First-principles data

| Compound | Space group | Case | Method | Remark | top zone-centre optical mode [cm⁻¹] | experiment |
|---|---|---|---|---|---|---|
| HfTiMoNi | P4mm | - | r²SCAN | without LO-TO splitting | 274 | - |
| trigonal CsKNaSb | P-3m1 | -1.5% [11-20] uniaxial strain | r²SCAN | without LO-TO splitting | 152 | - |
| cubic NaSr4B3N6 | Im-3m | - | GGA-PBEsol | without LO-TO splitting | 1690 | - |
| monoclinic BaAs2N | C2/m | - | GGA-PBEsol | without LO-TO splitting | 811 | - |
| hexagonal BaPdO3 | P6_322 | in the unit cell of CaPdO3 | GGA-PBEsol | without LO-TO splitting | 714 | - |
| KTaO3 | Pm-3m | +2.4% uniaxial strain along [001], other dimensions held | r²SCAN | without LO-TO splitting | 520 | unstrained KTaO3 (Pm-3m): highest zone-centre phonon = 546 cm⁻¹ (single crystal, 300 K, hyper-Raman scattering) |
| Ti2W | I4/mmm | - | EAM (force field) | without LO-TO splitting | 277 | - |
| Sr2Ta2O7 | Cmcm | at 20 GPa | GGA-PBEsol | without LO-TO splitting | 977 | - |
| orthorhombic LuGaTe3 | Cmc2_1 | - | rVV10 | without LO-TO splitting | 206 | - |
| orthorhombic Si7C | Amm2 | applied [100]–[001] shear of +1.12% | Tersoff (force field) | without LO-TO splitting | 791 | - |
| tetragonal Y2O2Te | I4/mmm | at 5 gigapascals | GGA-PBEsol | without LO-TO splitting | 544 | - |
| NiO2 | P63mc | +1.5% biaxial strain in the (0001) plane | PET-OMat-S+D3(BJ) (machine-learned potential) | without LO-TO splitting | 638 | - |